Relaxed structures from a DFT study of Rh on Hf's site in HfO2 (P42/nmc)

They can include metastable forms and reference structures, such as a clean host or a free molecule. Learned potentials proposed many of the starting structures, and made any amorphous part.

A periodic cell (Hf47O96Rh, charge +5, atomic moments summing to 1.9 μB), relaxed in r2SCAN:
144
Lattice="0 -7.1528 10.4038 7.1528 -10.7293 0 7.1528 10.7293 0" pbc="T T T"
O 7.995 -2.733 0.23
O 8.043 8.06 0.229
O 4.374 -6.292 0.318
O 8.058 -6.335 0.304
O 4.524 -2.767 0.274
O 11.577 -2.683 0.271
O 0.863 0.918 0.301
O 4.553 0.899 0.342
O 7.943 0.863 0.314
O 11.59 0.859 0.29
O 8.048 4.441 0.304
O 4.486 4.55 0.276
O 2.687 -0.906 1.123
Hf 8.083 -0.95 1.231
Hf 4.495 2.759 1.206
Hf 8.069 6.236 1.235
Hf 4.454 -4.543 1.34
Hf 8.024 -4.535 1.303
Hf 0.631 -0.906 1.317
Hf 4.734 -0.945 1.278
Hf 11.536 -0.899 1.323
Hf 11.632 2.64 1.338
Hf 8.137 -8.068 1.431
Hf 11.689 -4.435 1.412
Hf 7.994 2.632 1.351
O 6.303 -8.228 2.33
O 9.809 2.755 2.333
O 6.384 6.548 2.336
O 9.82 -4.561 2.354
O 2.647 -4.453 2.408
O 6.22 -4.441 2.38
O 9.784 -0.881 2.363
O 6.404 -0.843 2.414
O 13.269 -0.823 2.447
O 6.101 2.494 2.428
O 10.007 -8.042 2.491
O 8.054 -2.733 2.846
O 8.238 -9.915 2.943
O 4.502 -6.312 2.93
O 8.03 -6.309 2.887
O 11.6 -2.683 2.902
O 4.411 -2.505 2.892
O 1.042 -2.316 2.901
O 8.056 1.024 2.942
O 11.544 0.955 2.903
O 7.946 4.41 2.882
O 4.572 4.629 2.87
O 4.274 0.348 2.981
Hf 6.182 -9.799 3.89
Hf 2.63 -6.359 3.857
Hf 9.86 -6.129 3.882
Hf 6.276 -2.652 3.875
Hf 9.807 -2.607 3.882
Hf 13.461 -2.646 3.926
Hf 6.26 0.89 3.945
Hf 9.794 0.901 3.941
Hf 6.252 -6.205 4.004
Hf 2.705 -2.837 4.002
Rh 2.784 1.01 3.971
Hf 6.25 4.402 3.994
O 9.294 -8.226 4.904
O 6.566 -8.085 4.95
O 13.338 -4.537 4.939
O 10.017 -4.326 4.93
O 2.566 -0.7 4.928
O 6.654 -11.501 4.954
O 2.809 -4.636 4.966
O 6.125 -4.37 4.964
O 6.116 -0.902 4.977
O 9.918 -0.877 4.977
O 9.855 2.655 5.005
O 6.263 2.674 5.051
O 8.119 -6.028 5.45
O 0.977 -2.859 5.429
O 8.02 -2.63 5.44
O 4.37 1.043 5.415
O 4.637 -9.817 5.492
O 11.419 -6.361 5.46
O 11.917 -2.563 5.521
O 7.984 0.853 5.48
O 8.05 4.418 5.49
O 4.692 -6.348 5.569
O 4.2 -2.63 5.561
Hf 4.468 -4.482 6.535
Hf 11.626 -4.414 6.455
Hf 4.417 -0.82 6.46
Hf 8.052 2.641 6.541
Hf 8.025 -11.886 6.555
Hf 4.459 -8.064 6.613
Hf 11.695 -8.002 6.648
Hf 7.991 -7.724 6.59
Hf 0.871 -4.595 6.564
Hf 8.04 -4.331 6.588
Hf 7.991 -0.897 6.563
Hf 11.616 -0.848 6.577
O 8.039 -9.807 6.73
O 9.84 -7.954 7.519
O 9.845 -4.456 7.546
O 13.399 -4.46 7.547
O 6.192 -0.907 7.547
O 6.262 -11.614 7.611
O 9.838 -11.632 7.593
O 2.663 -8.058 7.626
O 6.224 -7.971 7.628
O 2.641 -4.505 7.589
O 6.272 -4.455 7.569
O 9.817 -0.835 7.554
O 6.309 2.674 7.645
O 8.033 -13.406 8.072
O 4.442 -9.853 8.095
O 11.663 -6.267 8.086
O 0.872 -6.233 8.106
O 4.44 -6.192 8.136
O 8.038 -6.218 8.106
O 4.45 -2.766 8.118
O 11.588 -2.676 8.097
O 8.049 -2.641 8.086
O 8.016 0.835 8.063
O 4.486 0.928 8.056
O 8.043 -9.787 8.201
Hf 6.223 -13.467 9.111
Hf 2.629 -9.977 9.075
Hf 9.874 -6.28 9.086
Hf 2.658 -6.121 9.095
Hf 6.225 -2.671 9.109
Hf 2.687 -2.647 9.132
Hf 6.278 0.877 9.136
Hf 6.144 -9.946 9.2
Hf 9.942 -9.887 9.165
Hf 6.23 -6.252 9.169
Hf 13.413 -6.239 9.178
Hf 9.829 -2.776 9.169
O 2.739 -8.051 10.053
O 9.801 -8.066 10.146
O 6.156 -15.199 10.155
O 6.237 -11.723 10.2
O 9.787 -11.629 10.175
O 6.23 -8.1 10.181
O 13.395 -8.065 10.231
O 9.775 -4.541 10.157
O 2.737 -4.445 10.227
O 6.239 -4.427 10.181
O 6.287 -0.892 10.159
O 9.799 -0.938 10.168

A periodic cell (Hf19O40Rh, charge +6, atomic moments summing to 2.8 μB), relaxed in r2SCAN with forces of up to 0.34 eV/Å left:
60
Lattice="3.5764 7.1528 -5.2019 3.5764 7.1528 5.2019 7.1528 -3.5764 -5.2019" pbc="T T T"
O 9.782 2.808 -7.98
O 9.858 6.075 -7.921
O 7.911 4.402 -7.604
Hf 9.709 4.415 -6.556
Hf 6.211 4.267 -6.526
O 6.153 6.179 -5.641
O 10.129 2.732 -5.386
O 13.306 9.924 -5.385
O 6.275 2.683 -5.295
O 10.03 6.148 -5.287
O 8.174 4.394 -5.05
O 8.116 0.92 -4.971
O 8.068 7.928 -4.998
O 11.702 8.116 -4.973
O 6.268 6.058 -4.162
Hf 4.204 6.215 -4.009
Hf 8.052 9.756 -3.981
Hf 8.092 2.675 -3.864
Hf 8.371 6.134 -3.922
Hf 11.544 9.904 -3.876
Hf 8.11 -0.928 -3.843
Hf 4.625 2.696 -3.804
Hf 11.709 6.539 -3.728
O 2.807 2.682 -2.771
O 9.802 2.554 -2.746
O 6.366 2.763 -2.72
O 9.71 9.618 -2.722
O 6.4 9.754 -2.695
O 9.936 6.432 -2.63
O 8.034 0.756 -2.385
O 4.648 0.907 -2.388
O 8.045 4.645 -2.386
O 4.59 4.663 -2.411
O 7.732 7.535 -2.359
O 8.081 11.62 -2.416
O 4.664 7.941 -2.295
O 11.751 8.139 -2.325
Hf 2.878 0.979 -1.334
Hf 6.292 4.327 -1.253
Hf 2.824 4.533 -1.253
Rh 6.316 8.13 -1.307
Hf 6.223 11.659 -1.325
Hf 6.382 0.771 -1.209
Hf 9.982 8.04 -1.172
Hf 9.712 4.603 -1.126
O 5.968 6.507 -0.445
O 5.704 9.564 -0.276
O 6.31 2.595 -0.161
O 2.752 2.698 -0.167
O 9.816 6.334 -0.044
O 4.625 4.376 0.188
O 7.89 4.609 0.232
O 7.955 8.156 0.167
O 7.752 11.473 0.188
O 0.843 0.91 0.283
Hf 4.457 6.028 1.398
Hf 8.116 6.369 1.386
O 4.29 8.078 1.603
O 6.284 6.421 2.299
O 4.441 8.07 3.086

A periodic cell (Hf47O96Rh, charge +6, atomic moments summing to 2.8 μB), relaxed in r2SCAN:
144
Lattice="0 -7.1528 10.4038 7.1528 -10.7293 0 7.1528 10.7293 0" pbc="T T T"
O 7.989 -2.708 0.219
O 4.474 4.558 0.247
O 8.046 8.049 0.22
O 4.404 -6.298 0.307
O 8.062 -6.289 0.28
O 4.513 -2.765 0.255
O 11.581 -2.666 0.258
O 0.893 0.915 0.336
O 4.519 0.907 0.334
O 7.933 0.871 0.301
O 11.62 0.876 0.273
O 8.037 4.439 0.287
O 2.684 -0.931 1.119
Hf 8.083 -0.931 1.231
Hf 4.483 2.778 1.202
Hf 8.057 6.232 1.226
Hf 4.456 -4.545 1.33
Hf 8.02 -4.495 1.287
Hf 0.629 -0.919 1.305
Hf 4.727 -0.949 1.261
Hf 11.541 -0.887 1.306
Hf 7.977 2.636 1.345
Hf 11.629 2.642 1.339
Hf 8.101 -8.011 1.371
Hf 11.686 -4.424 1.373
O 6.308 -8.236 2.334
O 9.82 -4.551 2.332
O 9.801 2.754 2.326
O 6.368 6.529 2.33
O 2.637 -4.471 2.409
O 6.224 -4.44 2.371
O 9.788 -0.87 2.358
O 6.389 -0.841 2.409
O 13.27 -0.805 2.438
O 6.089 2.475 2.419
O 9.989 -8.1 2.49
O 8.053 -2.722 2.834
O 4.552 4.6 2.836
O 4.499 -6.313 2.923
O 8.034 -6.314 2.867
O 11.597 -2.675 2.889
O 4.401 -2.517 2.873
O 1.023 -2.341 2.887
O 8.049 1.014 2.93
O 11.532 0.964 2.889
O 7.927 4.396 2.873
O 8.248 -9.98 2.976
O 4.242 0.344 2.975
Hf 2.615 -6.368 3.839
Hf 6.151 -9.799 3.892
Hf 9.856 -6.097 3.86
Hf 13.441 -2.66 3.917
Hf 6.271 -2.645 3.858
Hf 9.809 -2.595 3.873
Hf 6.269 0.887 3.948
Hf 9.787 0.907 3.932
Rh 2.751 0.986 3.95
Hf 6.254 -6.203 3.994
Hf 2.693 -2.885 3.978
Hf 6.227 4.398 3.986
O 2.425 -0.665 4.822
O 9.271 -8.264 4.896
O 6.567 -8.088 4.946
O 13.308 -4.539 4.926
O 6.107 -4.358 4.948
O 10.004 -4.321 4.916
O 6.616 -11.509 4.958
O 2.801 -4.661 4.969
O 6.093 -0.903 4.977
O 9.89 -0.867 4.98
O 6.219 2.661 5.044
O 9.851 2.66 5.002
O 11.398 -6.369 5.444
O 8.113 -6.031 5.433
O 0.973 -2.864 5.415
O 8.016 -2.626 5.426
O 4.301 1.018 5.413
O 4.626 -9.812 5.473
O 4.147 -2.611 5.536
O 11.892 -2.564 5.508
O 7.972 0.863 5.466
O 8.02 4.417 5.488
O 4.709 -6.344 5.564
Hf 11.635 -4.418 6.45
Hf 8.006 -11.887 6.545
Hf 4.473 -4.487 6.513
Hf 4.498 -0.865 6.524
Hf 8.057 -0.892 6.548
Hf 8.071 2.646 6.546
Hf 4.459 -8.058 6.603
Hf 11.706 -8.009 6.635
Hf 7.98 -7.722 6.59
Hf 0.89 -4.594 6.57
Hf 8.047 -4.326 6.576
Hf 11.637 -0.849 6.561
O 7.999 -9.804 6.718
O 9.827 -11.595 7.515
O 9.839 -7.975 7.51
O 9.849 -4.473 7.535
O 13.409 -4.469 7.541
O 6.255 -11.623 7.618
O 2.68 -8.033 7.62
O 6.218 -7.951 7.626
O 2.666 -4.461 7.593
O 6.271 -4.418 7.56
O 6.261 -0.882 7.552
O 9.851 -0.842 7.559
O 6.325 2.686 7.636
O 4.517 0.921 8.047
O 8.037 -13.396 8.058
O 4.454 -9.84 8.075
O 11.671 -6.273 8.072
O 0.898 -6.212 8.118
O 4.447 -6.161 8.125
O 8.036 -6.21 8.094
O 11.6 -2.703 8.087
O 4.477 -2.648 8.075
O 8.075 -2.642 8.072
O 8.056 0.857 8.05
O 8.035 -9.782 8.188
Hf 6.234 -13.453 9.107
Hf 2.656 -9.98 9.081
Hf 9.953 -9.847 9.128
Hf 9.879 -6.265 9.067
Hf 2.68 -6.109 9.112
Hf 6.256 -2.667 9.103
Hf 2.703 -2.624 9.103
Hf 6.313 0.883 9.124
Hf 6.148 -9.933 9.195
Hf 6.232 -6.246 9.162
Hf 13.422 -6.231 9.167
Hf 9.846 -2.777 9.16
O 2.733 -8.052 10.049
O 9.794 -11.596 10.128
O 9.807 -8.044 10.14
O 6.233 -15.19 10.168
O 6.234 -11.707 10.196
O 6.217 -8.087 10.177
O 13.412 -8.059 10.218
O 9.787 -4.538 10.155
O 2.724 -4.41 10.217
O 6.223 -4.422 10.178
O 6.283 -0.887 10.156
O 9.812 -0.947 10.172

A periodic cell (Hf19O40Rh, charge +7), relaxed in r2SCAN with forces of up to 0.36 eV/Å left:
60
Lattice="3.5764 7.1528 -5.2019 3.5764 7.1528 5.2019 7.1528 -3.5764 -5.2019" pbc="T T T"
O 9.808 2.806 -7.994
O 9.858 6.064 -7.926
O 7.895 4.37 -7.615
Hf 9.678 4.409 -6.568
Hf 6.193 4.271 -6.538
O 6.155 6.18 -5.612
O 10.154 2.743 -5.399
O 13.296 9.912 -5.413
O 6.28 2.699 -5.28
O 10.038 6.135 -5.29
O 8.174 4.393 -5.059
O 8.126 0.94 -4.991
O 11.746 8.064 -4.997
O 8.053 7.929 -4.945
O 6.261 6.06 -4.128
Hf 4.193 6.167 -4.061
Hf 8.361 6.117 -3.951
Hf 8.042 9.791 -3.988
Hf 8.108 -0.898 -3.884
Hf 8.085 2.679 -3.864
Hf 11.539 9.888 -3.877
Hf 4.636 2.703 -3.787
Hf 11.676 6.544 -3.699
O 9.812 2.562 -2.765
O 2.796 2.676 -2.81
O 6.381 2.751 -2.702
O 9.691 9.611 -2.713
O 6.373 9.753 -2.739
O 9.885 6.489 -2.641
O 8.077 11.611 -2.455
O 8.032 0.765 -2.409
O 4.649 0.907 -2.363
O 4.6 4.641 -2.441
O 8.038 4.672 -2.386
O 11.753 8.151 -2.335
O 7.705 7.596 -2.226
O 4.676 7.949 -2.214
Hf 6.231 11.675 -1.373
Hf 2.872 0.971 -1.328
Hf 2.84 4.547 -1.273
Rh 6.272 8.079 -1.28
Hf 6.392 0.759 -1.219
Hf 6.299 4.304 -1.25
Hf 9.99 8.071 -1.16
Hf 9.698 4.615 -1.106
O 6.07 6.47 -0.372
O 5.779 9.515 -0.33
O 2.751 2.714 -0.197
O 6.332 2.573 -0.147
O 9.814 6.354 -0.049
O 7.753 11.454 0.145
O 4.639 4.387 0.16
O 7.907 4.592 0.234
O 7.952 8.164 0.205
O 0.827 0.903 0.31
Hf 4.469 6.034 1.392
Hf 8.081 6.374 1.377
O 4.283 8.086 1.614
O 6.272 6.419 2.362
O 4.429 8.118 3.096

A periodic cell (Hf19O40Rh, charge +7, atomic moments summing to 3.7 μB), relaxed in r2SCAN with forces of up to 0.33 eV/Å left:
60
Lattice="3.5764 7.1528 -5.2019 3.5764 7.1528 5.2019 7.1528 -3.5764 -5.2019" pbc="T T T"
O 9.781 2.798 -7.949
O 9.951 6.019 -7.891
O 7.91 4.445 -7.62
Hf 6.186 4.277 -6.522
Hf 9.677 4.407 -6.522
O 6.102 6.206 -5.634
O 13.293 9.921 -5.374
O 6.239 2.67 -5.309
O 10.091 2.737 -5.344
O 10.035 6.129 -5.267
O 8.124 4.412 -5.069
O 8.124 0.968 -5.034
O 8.079 7.926 -5.026
O 11.691 8.11 -4.998
O 6.267 6.098 -4.158
Hf 8.102 -0.801 -3.953
Hf 4.203 6.201 -4.005
Hf 8.05 9.762 -4.006
Hf 8.104 2.699 -3.863
Hf 8.37 6.142 -3.918
Hf 11.547 9.899 -3.884
Hf 4.586 -0.852 -3.755
Hf 4.637 2.73 -3.799
Hf 11.709 6.528 -3.73
O 2.813 2.653 -2.791
O 9.803 2.592 -2.721
O 6.376 2.769 -2.723
O 6.355 9.665 -2.723
O 9.719 9.653 -2.739
O 9.951 6.396 -2.621
O 8.046 0.785 -2.434
O 4.695 0.873 -2.423
O 4.575 4.617 -2.44
O 8.043 4.654 -2.393
O 11.739 8.136 -2.365
O 8.044 11.587 -2.44
O 7.848 7.575 -2.326
O 4.753 7.645 -2.101
Hf 2.928 0.971 -1.376
Hf 6.289 4.309 -1.269
Hf 2.812 4.554 -1.261
Rh 6.419 8.184 -1.276
Hf 6.213 11.705 -1.318
Hf 6.411 0.76 -1.206
Hf 9.953 8.057 -1.242
Hf 9.711 4.619 -1.114
O 5.935 6.506 -0.478
O 5.697 9.591 -0.305
O 6.303 2.593 -0.162
O 2.73 2.697 -0.184
O 9.796 6.39 -0.028
O 4.609 4.385 0.164
O 7.89 4.615 0.215
O 7.872 8.168 0.158
O 7.766 11.48 0.16
O 0.753 0.936 0.427
Hf 4.446 6.025 1.41
O 4.306 8.07 1.667
O 6.287 6.415 2.287
O 4.461 8.063 3.148

A periodic cell (Hf47O96Rh, charge +7, atomic moments summing to 3.7 μB), relaxed in r2SCAN with forces of up to 0.12 eV/Å left:
144
Lattice="0 -7.1528 10.4038 7.1528 -10.7293 0 7.1528 10.7293 0" pbc="T T T"
O 8.061 -6.194 0.238
O 4.495 -2.743 0.24
O 8.012 -2.674 0.209
O 11.588 -2.643 0.248
O 4.459 4.545 0.233
O 8.033 8.014 0.207
O 4.458 -6.311 0.301
O 4.465 0.908 0.332
O 7.95 0.888 0.283
O 11.674 0.904 0.275
O 8.015 4.45 0.301
O 0.916 0.904 0.427
O 2.673 -0.971 1.136
Hf 8.084 -0.901 1.243
Hf 4.478 2.785 1.205
Hf 8.036 -7.934 1.268
Hf 4.458 -4.532 1.307
Hf 8.004 -4.434 1.292
Hf 11.65 -4.424 1.328
Hf 0.621 -0.954 1.291
Hf 4.715 -0.946 1.265
Hf 11.547 -0.869 1.3
Hf 7.982 2.652 1.345
Hf 8.034 6.24 1.265
Hf 11.633 2.646 1.368
O 6.334 -8.314 2.344
O 9.806 -4.542 2.322
O 9.803 2.735 2.337
O 6.313 6.409 2.348
O 2.65 -4.51 2.415
O 6.217 -4.432 2.37
O 6.379 -0.853 2.414
O 9.795 -0.886 2.358
O 13.276 -0.811 2.438
O 6.1 2.474 2.404
O 9.952 -8.207 2.482
O 8.018 -6.337 2.837
O 8.041 -2.721 2.841
O 0.97 -2.466 2.85
O 4.48 4.516 2.828
O 4.516 -6.361 2.918
O 11.596 -2.694 2.872
O 4.377 -2.52 2.861
O 11.515 0.945 2.888
O 8.049 0.979 2.906
O 7.935 4.364 2.902
O 4.263 0.345 2.989
O 8.269 -10.166 3.08
Hf 2.633 -6.388 3.847
Hf 6.11 -9.834 3.908
Hf 9.817 -6.097 3.872
Hf 13.409 -2.711 3.919
Hf 6.25 -2.637 3.862
Hf 9.813 -2.605 3.869
Hf 6.288 0.88 3.933
Hf 9.777 0.897 3.938
Rh 2.788 1.049 3.937
Hf 6.255 -6.208 4.009
Hf 2.668 -2.935 3.961
Hf 6.199 4.393 3.962
O 2.297 -0.66 4.739
O 9.228 -8.216 4.857
O 13.245 -4.557 4.925
O 6.051 -4.352 4.939
O 9.921 -4.337 4.921
O 6.527 -11.565 4.981
O 6.542 -8.112 4.954
O 2.785 -4.685 4.984
O 6.046 -0.885 4.991
O 9.852 -0.873 4.984
O 6.131 2.638 5.027
O 9.835 2.65 5.017
O 8.039 -6.035 5.431
O 0.943 -2.891 5.405
O 7.967 -2.617 5.435
O 4.18 1.011 5.421
O 4.59 -9.827 5.465
O 11.339 -6.367 5.458
O 4.088 -2.592 5.52
O 11.8 -2.597 5.491
O 7.951 0.874 5.455
O 7.968 4.406 5.519
O 4.688 -6.358 5.561
Hf 7.969 -11.915 6.543
Hf 4.461 -4.502 6.508
Hf 11.617 -4.439 6.454
Hf 8.074 -0.884 6.543
Hf 11.634 -0.876 6.549
Hf 4.441 -8.08 6.6
Hf 11.69 -7.995 6.646
Hf 7.954 -7.737 6.588
Hf 0.883 -4.605 6.605
Hf 8.039 -4.321 6.572
Hf 4.529 -0.909 6.583
Hf 8.072 2.645 6.567
O 7.963 -9.824 6.703
O 9.802 -11.619 7.447
O 9.809 -8.01 7.513
O 9.833 -4.497 7.546
O 13.381 -4.506 7.55
O 6.232 -11.651 7.628
O 2.679 -8.018 7.633
O 6.2 -7.972 7.638
O 2.671 -4.443 7.608
O 6.258 -4.404 7.558
O 6.3 -0.877 7.577
O 9.85 -0.854 7.568
O 6.318 2.707 7.631
O 8.016 -13.418 8.045
O 4.52 0.906 8.027
O 8.067 0.877 8.043
O 4.445 -9.844 8.062
O 11.644 -6.303 8.085
O 8.013 -6.22 8.083
O 4.441 -6.141 8.125
O 8.083 -2.66 8.083
O 11.591 -2.717 8.082
O 4.487 -2.589 8.063
O 8.023 -9.815 8.175
O 0.907 -6.198 8.173
Hf 6.221 -13.414 9.115
Hf 2.662 -9.987 9.087
Hf 9.951 -9.795 9.118
Hf 9.84 -6.238 9.069
Hf 6.266 -2.661 9.116
Hf 2.694 -2.603 9.083
Hf 6.316 0.875 9.12
Hf 6.135 -9.889 9.178
Hf 6.219 -6.234 9.156
Hf 13.399 -6.228 9.168
Hf 2.695 -6.105 9.153
Hf 9.848 -2.769 9.161
O 9.842 -11.565 10.09
O 2.691 -8.063 10.064
O 9.829 -8.011 10.148
O 6.342 -15.169 10.18
O 6.211 -11.659 10.195
O 6.209 -8.063 10.188
O 13.43 -8.061 10.206
O 9.796 -4.524 10.174
O 2.679 -4.377 10.228
O 6.202 -4.428 10.181
O 9.834 -0.957 10.184
O 6.252 -0.883 10.166

A periodic cell (Hf19O40Rh, charge +7, net moment 4 μB), relaxed in HSE06 with forces of up to 0.21 eV/Å left:
60
Lattice="3.5764 7.1528 -5.2019 3.5764 7.1528 5.2019 7.1528 -3.5764 -5.2019" pbc="T T T"
O 9.788 2.793 -7.932
O 9.956 6.029 -7.871
O 7.917 4.443 -7.642
Hf 6.19 4.289 -6.535
Hf 9.679 4.412 -6.519
O 6.09 6.203 -5.6
O 13.288 9.919 -5.36
O 6.261 2.694 -5.285
O 10.081 2.744 -5.329
O 6.227 -0.757 -5.205
O 10.037 6.137 -5.249
O 8.13 0.976 -5.056
O 8.12 4.432 -5.091
O 8.079 7.927 -5.045
O 11.707 8.094 -5.024
O 6.267 6.097 -4.184
Hf 8.11 -0.796 -3.963
Hf 4.204 6.19 -4.001
Hf 8.043 9.765 -4
Hf 8.105 2.711 -3.869
Hf 8.369 6.151 -3.907
Hf 11.552 9.89 -3.885
Hf 4.641 2.729 -3.791
Hf 4.591 -0.856 -3.749
Hf 11.694 6.532 -3.726
O 2.806 2.663 -2.779
O 9.809 2.605 -2.705
O 6.379 2.752 -2.696
O 6.362 9.675 -2.682
O 9.709 9.659 -2.72
O 9.951 6.391 -2.597
O 8.047 0.795 -2.461
O 4.581 4.605 -2.456
O 8.045 11.592 -2.46
O 4.688 0.877 -2.442
O 8.046 4.64 -2.407
O 11.726 8.15 -2.383
O 7.827 7.576 -2.332
O 4.793 7.616 -2.115
Hf 2.919 0.963 -1.379
Hf 6.291 4.307 -1.268
Hf 2.804 4.556 -1.268
Rh 6.422 8.168 -1.276
Hf 6.212 11.71 -1.336
Hf 6.412 0.764 -1.211
Hf 9.926 8.069 -1.231
Hf 9.716 4.62 -1.101
O 5.931 6.538 -0.491
O 5.662 9.489 -0.291
O 2.726 2.692 -0.167
O 6.307 2.59 -0.139
O 4.605 4.386 0.146
O 7.894 8.193 0.112
O 7.755 11.464 0.141
O 7.889 4.622 0.201
O 0.752 0.932 0.429
Hf 4.448 6.03 1.398
O 4.31 8.071 1.702
O 6.289 6.41 2.301
O 4.458 8.058 3.124

A periodic cell (Hf19O40Rh, charge +4, net moment 3 μB), relaxed in HSE06 with forces of up to 0.17 eV/Å left:
60
Lattice="3.5764 7.1528 -5.2019 3.5764 7.1528 5.2019 7.1528 -3.5764 -5.2019" pbc="T T T"
O 9.767 2.815 -8.01
O 9.947 6.013 -7.965
O 7.925 4.431 -7.607
Hf 6.152 4.347 -6.588
Hf 9.687 4.4 -6.553
O 6.21 6.258 -5.568
O 6.147 2.635 -5.451
O 13.35 9.847 -5.464
O 10.032 2.712 -5.432
O 9.958 6.11 -5.336
O 8.065 0.991 -5.078
O 8.089 4.413 -5.071
O 4.369 4.467 -5.09
O 11.689 7.989 -4.999
O 8.117 7.984 -4.916
O 6.251 6.216 -4.128
Hf 8.034 -0.762 -3.998
Hf 4.541 2.757 -3.974
Hf 4.186 6.229 -4.03
Hf 8.318 6.165 -3.956
Hf 7.92 9.82 -3.955
Hf 11.537 9.786 -3.951
Hf 8.032 2.695 -3.886
Hf 11.724 6.267 -3.84
O 6.183 10.076 -2.988
O 2.818 2.704 -2.854
O 6.258 2.847 -2.876
O 9.805 2.721 -2.837
O 9.91 6.416 -2.766
O 9.72 9.689 -2.841
O 8.034 11.643 -2.461
O 7.928 0.963 -2.447
O 4.548 4.702 -2.444
O 8.027 4.676 -2.405
O 11.727 8.081 -2.407
O 4.616 0.791 -2.341
O 4.893 7.79 -2.063
O 7.737 7.912 -2.149
Hf 2.765 0.978 -1.456
Hf 9.947 8.056 -1.366
Hf 6.195 11.628 -1.434
Hf 6.283 4.304 -1.299
Hf 2.792 4.524 -1.321
Hf 6.308 0.758 -1.203
Hf 9.82 4.552 -1.214
Rh 6.303 7.974 -0.923
O 6.326 6.168 -0.409
O 6.257 9.82 -0.401
O 6.34 2.581 -0.254
O 2.697 2.684 -0.308
O 9.727 6.384 -0.168
O 4.552 4.405 0.172
O 8.021 4.445 0.233
O 0.731 0.95 0.374
O 7.751 8.039 0.405
O 4.873 8.011 0.46
Hf 4.449 6.173 1.313
Hf 8.085 6.194 1.372
O 6.246 6.304 2.366
O 4.454 8.18 2.945

A periodic cell (Hf19O40Rh, charge +3, net moment 2 μB), relaxed in HSE06 with forces of up to 0.20 eV/Å left:
60
Lattice="3.5764 7.1528 -5.2019 3.5764 7.1528 5.2019 7.1528 -3.5764 -5.2019" pbc="T T T"
O 9.934 2.907 -8.027
O 9.903 5.992 -8.026
O 7.922 4.428 -7.606
Hf 9.553 4.483 -6.453
O 6.138 6.193 -5.588
O 6.294 2.807 -5.469
O 9.846 2.67 -5.385
O 9.803 6.29 -5.379
O 13.407 9.833 -5.446
O 7.975 0.977 -4.984
O 8.091 4.519 -4.956
O 7.93 8.051 -4.965
O 11.78 7.979 -4.938
Hf 4.437 6.174 -4.082
Hf 7.981 -0.798 -4.029
Hf 4.505 2.633 -3.987
Hf 7.969 2.731 -3.937
Hf 8.102 6.305 -3.89
Hf 8.022 9.807 -3.941
Hf 11.647 9.851 -3.881
Hf 11.633 6.335 -3.757
O 6.167 6.705 -3.041
O 2.758 2.682 -2.862
O 6.127 9.522 -2.896
O 9.806 9.808 -2.891
O 6.246 2.691 -2.784
O 9.691 2.715 -2.776
O 9.859 6.376 -2.806
O 4.573 4.614 -2.455
O 7.849 11.537 -2.486
O 8.009 0.767 -2.384
O 7.967 4.652 -2.398
O 11.735 8.127 -2.373
O 4.445 0.699 -2.31
O 8.113 8.1 -2.317
Rh 6.358 8.015 -1.602
Hf 9.673 11.613 -1.463
Hf 2.819 4.553 -1.371
Hf 6.23 0.822 -1.332
Hf 6.277 4.344 -1.262
Hf 9.774 4.464 -1.31
Hf 2.654 0.933 -1.244
Hf 9.896 8.086 -1.231
Hf 6.158 11.53 -1.236
O 4.516 8.045 -1.022
O 6.581 6.514 -0.548
O 6.489 9.576 -0.384
O 2.703 2.807 -0.261
O 9.933 6.204 -0.275
O 6.291 2.568 -0.232
O 7.922 11.55 0.128
O 4.628 4.521 0.166
O 7.981 4.461 0.197
O 0.955 0.909 0.312
O 4.481 8.046 0.377
O 8.506 8.021 0.419
Hf 8.071 6.253 1.299
Hf 4.282 6.17 1.396
O 6.172 6.134 2.13
O 4.437 8.036 2.84

A periodic cell (Hf19O40Rh, charge +2, net moment 1 μB), relaxed in HSE06 with forces of up to 0.18 eV/Å left:
60
Lattice="3.5764 7.1528 -5.2019 3.5764 7.1528 5.2019 7.1528 -3.5764 -5.2019" pbc="T T T"
O 9.933 2.918 -8.05
O 7.911 4.418 -7.618
Hf 9.553 4.508 -6.479
O 6.15 6.195 -5.564
O 6.318 2.783 -5.5
O 13.45 9.812 -5.468
O 9.826 2.688 -5.419
O 9.793 6.317 -5.433
O 4.38 4.378 -5.058
O 7.99 0.968 -4.988
O 8.083 4.531 -4.971
O 11.766 8.007 -4.954
O 7.93 8.063 -4.948
Hf 4.456 6.155 -4.06
Hf 7.979 -0.798 -4.014
Hf 4.491 2.615 -3.968
Hf 7.973 2.736 -3.947
Hf 8.095 6.305 -3.892
Hf 8.016 9.83 -3.938
Hf 11.648 9.856 -3.898
Hf 11.661 6.349 -3.794
O 6.316 -1.166 -2.862
O 9.864 6.387 -2.858
O 6.187 6.539 -2.948
O 9.803 9.791 -2.911
O 2.743 2.67 -2.838
O 6.245 2.699 -2.83
O 9.716 2.707 -2.819
O 6.138 9.612 -2.849
O 7.88 11.548 -2.469
O 7.999 0.793 -2.381
O 4.523 4.58 -2.437
O 8.006 4.604 -2.41
O 11.736 8.126 -2.386
O 4.439 0.731 -2.317
O 8.09 8.076 -2.304
Rh 6.34 8.017 -1.591
Hf 9.683 11.616 -1.437
Hf 6.223 0.894 -1.335
Hf 9.775 4.429 -1.321
Hf 2.784 4.545 -1.343
Hf 6.275 4.491 -1.284
Hf 9.899 8.066 -1.256
Hf 6.171 11.467 -1.256
Hf 2.648 0.931 -1.236
O 4.516 8.022 -1.027
O 6.566 6.433 -0.442
O 6.277 2.64 -0.263
O 2.696 2.793 -0.254
O 9.982 6.191 -0.322
O 6.419 9.604 -0.306
O 4.588 4.524 0.177
O 8.041 4.452 0.196
O 1.007 0.897 0.379
O 8.519 8.014 0.408
O 4.433 8.052 0.383
Hf 8.012 6.259 1.266
Hf 4.308 6.177 1.376
O 6.167 6.146 2.197
O 4.442 8.04 2.861
